| Crystal | Symmetry | Case | experimental value | Method | Remark | Result |
|---|---|---|---|---|---|---|
| Y5Ga3 | P63/mcm | - | - | DFT-r2SCAN | - | max. atomic moment 0.08 Bohr magnetons; μ_0M 0.05 T; modulus of the electron spin polarization P(E_F) 0.0 %; energy change from FM to the most stable non-FM ordering 16 meV per magnetic atom |
| rhombohedral NaCa3SbO6 | R-3c, rhombohedral | element: Sb | - | r2SCAN, harmonic | - | lowest Γ-point optical phonon frequency (r2SCAN, negative if imaginary) 121 1/cm; highest Γ-point phonon frequency without LO-TO splitting (r2SCAN) 680 1/cm; r2SCAN minimum phonon frequency ω_min over cell-doubling modes (< 0 if imaginary) 79 1/cm; largest-magnitude imaginary frequency in the r2SCAN phonon spectrum (shown as negative, 0 if none) 0 1/cm; maximum phonon energy ħω_max (r²SCAN) 688 1/cm; average phonon frequency (r2SCAN) 322 1/cm |
| cubic Li2TlSb | Fm-3m, cubic | - | - | DFT-HSE06 | without LO-TO splitting | maximum zone-center phonon frequency (no LO-TO splitting) 230 1/cm |
| LiVMo3O12 | Pm | - | - | r2SCAN+rVV10 | - | magnetic moment per atom 0.0 Bohr magnetons per atom |
| D022 titanium trialuminide | - | - | - | DFT-PBEsol | - | electrical resistivity due to phonon scattering at 300 K along the least resistive direction 9.69 uOhm cm; ρ_max/ρ_min over crystal directions 1.08; phonon contribution to the electrical resistivity at 77 K (Ziman formula) 0.71 uOhm cm; temperature coefficient of resistivity (TCR) due to electron-phonon scattering at 300 K 0.42 % per K; τ_Drude(300 K) 27.2 fs; unscreened plasma energy ħω_p calculated with the PBEsol functional 4.25 eV |
| monoclinic K2BaNi2P2 | C2/m, monoclinic | - | - | r2SCAN+rVV10 | - | ρ_calc 3.98 g/cc; E_hull (compound itself excluded from the hull) 109 meV/atom; cohesive energy of the solid 3.57 eV/atom; density of states at the Fermi energy 0.36 per eV per atom |
| monoclinic Sc3Ta2N6 | C2/m, monoclinic | - | - | DFT-PBEsol | - | magnetic moment per atom 0.0 Bohr magnetons per atom |
| AcPa2Pt3P3 | P-6m2 | - | - | DFT-r2SCAN | - | ρ_calc 12.42 g/cc; E_hull (compound itself excluded from the hull) 8 meV/atom; cohesive energy of the solid 6.15 eV/atom; density of states at the Fermi energy 0.48 per eV per atom |
| tetragonal CaGa3 | I41/amd, tetragonal | wavelength: 633, thickness: 10 | - | r2SCAN+rVV10, from the optical spectrum | - | free-carrier plasma energy 4.48 eV |
| rhombohedral AuScS2 | R-3m, rhombohedral | - | - | DD-r2SCANH with spin-orbit coupling | - | minimum direct energy gap less the fundamental gap with the dielectric-dependent hybrid DD-r²SCANH 0.97 eV |
| hexagonal KAcO2 | P63/mmc, hexagonal | - | - | DFT-PBEsol | - | static k value 17 |
| orthorhombic TiAlSi | Cmcm, orthorhombic | - | - | DFT-r2SCAN | - | formation enthalpy -0.5 eV/atom |
| tetragonal Rb2Nb4O5F2 | I4/mmm, tetragonal | - | - | DFT-PBEsol | - | ρ_calc 5.71 g/cc; density of states at the Fermi energy 0.18 per eV per atom |
| cubic ordered Ba0.5Sr0.5NbO3 | Fm-3m, cubic | wavelength: 633, thickness: 10 | - | PBEsol, for the best-conducting or the mean polarisation | - | energy of the first plasmon for the polarisation of highest conductivity or averaged over polarisations 2.09 eV |
| Y2Pd6B | P4/mmm | - | - | DFT-r2SCAN | - | theoretical band gap 0.0 eV |
| hexagonal Ti3Cr3BP2 | P-62m, hexagonal | - | - | DFT-r2SCAN | - | max. atomic moment 1.34 Bohr magnetons; μ_0M 0.34 T; modulus of the electron spin polarization P(E_F) 71 %; energy change from FM to the most stable non-FM ordering 43 meV per magnetic atom |
| Na2CaSiO4 | I-4 | - | - | DFT-r2SCAN | without LO-TO splitting | maximum zone-center phonon frequency (no LO-TO splitting) 866 1/cm |
| rhombohedral La2Ir3Ge | R-3m, rhombohedral | - | - | DFT-PBE | - | ρ_calc 13.22 g/cc; E_hull (compound itself excluded from the hull) 45 meV/atom; cohesive energy of the solid 6.42 eV/atom; density of states at the Fermi energy 0.64 per eV per atom |
| MgZr2I4Cl2 | P-3m1 | temperature: 300 | - | r2SCAN+rVV10 | - | lattice thermal conductivity along the most conductive direction at 300 K (dispersion-corrected r2SCAN) 10.5 W/mK; r2SCAN BTE phonon thermal conductivity κ_ph in the direction of poorest heat conduction at 300 K 0.47 W/mK; κ_lat anisotropy (most conductive over least conductive direction) at T = 300 K in r2SCAN with a dispersion correction 22.2; isotopically pure average lattice thermal conductivity at 300 K (r2SCAN, BTE) 7.21 W/mK; mean phonon Γ/ω (r2SCAN+vdW, 300 K) 1.6 %; off-diagonal share of the lattice thermal conductivity at 300 K from r2SCAN Boltzmann transport 1 % |
| hexagonal RbZnP | P63/mmc, hexagonal | - | - | r2SCAN+rVV10 with independent particles and HSE06's gap | - | independent-particle electronic dielectric constant 6.73; spread of the absorption onset energy E_onset between polarisations 1.35 eV; photovoltaic efficiency limit for an absorber thickness of 500 nm 27.2 %; α at λ = 589 nm 2.04 per μm |
| orthorhombic AgAuSe | Cmme, orthorhombic | - | - | a calculation of effective masses (r2SCAN on HSE06's structure, without spin-orbit coupling) | - | hole effective mass in the lightest direction 0.19 m_e; effective hole mass m_h* along the direction of largest mass 1.11 m_e; energy separation to the next band at the valence band maximum 0.63 eV; smallest splitting between the lowest and next conduction bands near the conduction band minimum 0.71 eV; minimum splitting between the top two valence bands near the VBM 0.54 eV; larger of the average electron and hole effective masses in r2SCAN 0.39 m_e |
| NbO2F | Cc | - | NbO2F (alloy, Pm-3m): band gap = 3.2 eV | DFT-HSE06 | - | theoretical E_g (direct) 3.67 eV |
| β-cadmium(II) oxalate | - | - | - | r2SCAN+D4 | - | frequency of the lowest-lying optical mode 84 1/cm; top of the phonon spectrum at Γ with the LO–TO correction applied 1746 1/cm; total hyperbolic bandwidth 369 1/cm; wavenumber of the lowest infrared-active vibration 86 1/cm |
| fcc palladium monohydride | - | - | cohesive energy = 3.29 eV per atom | r2SCAN+rVV10 | - | ρ_calc 10.46 g/cc; E_hull (compound itself excluded from the hull) 38 meV/atom; cohesive energy of the solid 3.47 eV/atom; density of states at the Fermi energy 0.22 per eV per atom |